## monoclinic LiAcPuTe3 in P21/m
r²SCAN+rVV10 results
theoretical direct band gap: 0.33 eV
theoretical E_g (with SOC): 0.00 eV

## orthorhombic Ba2YScS5 in Cmc21
HSE06 results
theoretical direct band gap: 2.97 eV
theoretical E_g (with SOC): 2.72 eV

## monoclinic AuGeTeO6 in C2/c
HSE06 results
theoretical direct band gap: 2.12 eV
theoretical E_g (with SOC): 2.00 eV

## monoclinic Na2BaCeCl8 in P2/m
HSE06 results
theoretical direct band gap: 1.65 eV
theoretical E_g (with SOC): 1.46 eV

## trigonal WMo2Se2S4 in P3m1
HSE06 results
theoretical direct band gap: 0.98 eV
theoretical E_g (with SOC): 0.68 eV
theoretical SOC-corrected minimum direct gap: 0.68 eV

## orthorhombic KAgPuSe3 in Cmcm
HSE06 results
theoretical direct band gap: 1.14 eV

## NaPb2CeTe4 in P2/m
HSE06 results
theoretical direct band gap: 1.75 eV

## Rb2Pm2PaSe6 in C2/m
HSE06 results
remark: 4f levels left out
theoretical direct band gap: 2.05 eV

## rhombohedral KPbBr3 in R3c
r²SCAN+rVV10 results
theoretical direct band gap: 2.94 eV
theoretical E_g (with SOC): 1.81 eV

## V6O5F19 in P1
HSE06 results
theoretical direct band gap: 3.54 eV

## cubic Co3O4 in Fd-3m
HSE06 results
theoretical direct band gap: 3.47 eV

## CaTi2TeO8 in C2/m
HSE06 results
theoretical direct band gap: 4.21 eV
theoretical E_g (with SOC): 3.69 eV
theoretical SOC-corrected minimum direct gap: 4.21 eV

## cubic MgCr2O4 in Fd-3m
GW (G0W0 from r²SCAN) results
theoretical direct band gap: 4.24 eV
theoretical E_g (with SOC): 4.24 eV
spectral weight of the quasiparticle peak at the VBM: 0.72
spectral weight of the quasiparticle peak at the CBM: 0.73
experiment: MgCr2O4 (Fd-3m): optical gap 1.95 eV (nanostructure, diffuse reflectance), band gap 3.1 eV (nanostructure)

## rhombohedral NaLi2AsI6 in R3
r²SCAN+rVV10 results
theoretical direct band gap: 2.60 eV
theoretical E_g (with SOC): 2.30 eV

## CsZnCrTe3 in P21/m
HSE06 results
theoretical direct band gap: 1.03 eV
theoretical E_g (with SOC): 0.63 eV

## triclinic C10H16MoN6 in P-1
HSE06 results
theoretical direct band gap: 2.13 eV
theoretical E_g (with SOC): 2.13 eV

## alpha-V2O5 in Pmmn
GW (G0W0 from r²SCAN) results
theoretical direct band gap: 3.69 eV
spectral weight of the quasiparticle peak at the VBM: 0.71
spectral weight of the quasiparticle peak at the CBM: 0.71
experiment: smallest direct gap 2.3 eV (powder, diffuse reflectance)

## monoclinic Ag3ReBr2F6 in C2/m
HSE06 results
theoretical direct band gap: 1.43 eV

## tetragonal CsRb2CrO4 in I-42m
HSE06 results
theoretical direct band gap: 2.57 eV

## orthorhombic Rb2NbPdS4 in Fddd
r²SCAN+rVV10 results
theoretical direct band gap: 0.34 eV

## orthorhombic MgCd2ZnO4 in Imma
HSE06 results
theoretical direct band gap: 1.92 eV
theoretical E_g (with SOC): 1.91 eV

## tetragonal Ca2AlO3F in P4/nmm
HSE06 results
theoretical direct band gap: 6.40 eV
theoretical E_g (with SOC): 5.43 eV

## orthorhombic HgCd2S3 in Cmc21
HSE06 results
theoretical direct band gap: 1.61 eV
theoretical E_g (with SOC): 1.60 eV
theoretical SOC-corrected minimum direct gap: 1.60 eV

## monoclinic Li4SnGeO6 in C2
r2SCAN results
theoretical direct band gap: 4.72 eV
theoretical E_g (with SOC): 4.54 eV

## Sr3Y2PuN6 in C2/m
HSE06 results
theoretical direct band gap: 1.60 eV

## trigonal TbHoCF2 in P3m1
HSE06 results
remark: 4f levels left out
theoretical direct band gap: 2.06 eV

## hexagonal ScH2Br3 in P63/mmc
HSE06 results
theoretical direct band gap: 3.02 eV
theoretical E_g (with SOC): 3.02 eV

## orthorhombic Li2RuH6 in Immm
HSE06 results
theoretical direct band gap: 2.34 eV
theoretical E_g (with SOC): 2.15 eV

## monoclinic K4(CO3)2·3H2O in C2/c
HSE06 results
theoretical direct band gap: 6.26 eV
theoretical E_g (with SOC): 6.17 eV

## Tl(NH3)2F in C2/c
r²SCAN+rVV10 results
theoretical direct band gap: 3.52 eV
theoretical E_g (with SOC): 3.39 eV

## monoclinic Sr2CuReN4 in P21/m
HSE06 results
theoretical direct band gap: 1.98 eV
theoretical E_g (with SOC): 1.79 eV
theoretical SOC-corrected minimum direct gap: 1.97 eV

## orthorhombic CsMg3ZnAs3 in Pmm2
HSE06 results
theoretical direct band gap: 1.82 eV
theoretical E_g (with SOC): 1.60 eV